Calculations on Co₃Ti₅ [P4/mmm] (under 6 GPa) with DFT (PBEsol) yield a mean density of states in a window of roughly ±0.2 eV centred on EF of 0.865 states/eV per atom, a degree of spin polarisation around EF of 0.50 % and a maximum local spin moment of 0.332 Bohr magnetons.
With DFT (r2SCAN), we obtain for HgCa₃O [Pm-3m] a computed bandgap energy of 0.00 eV.
Calculations on RuGd₃O₇ [Cmcm] (biaxial ε∥ = -2.25%, (010) plane) with DFT (PBEsol) yield a cell parameter a of 10.33 Å, a lattice constant b of 7.403 Å, a unit-cell parameter c of 7.211 Å, a calculated density of 8.246 g/cm^3, a mean distance to the closest neighbouring atom of 2.071 Å and a shortest O–neighbor distance in the first coordination shell of 1.925 Å. In experiments on RuGd3O7 (Cmcm), a = 10.643, b = 7.345, c = 7.38 Å (diffraction, on the paper's own axes).
Calculations on O₂BrF [Cc] with vdW-DF-cx yield a computed Eg (direct) of 1.910 eV.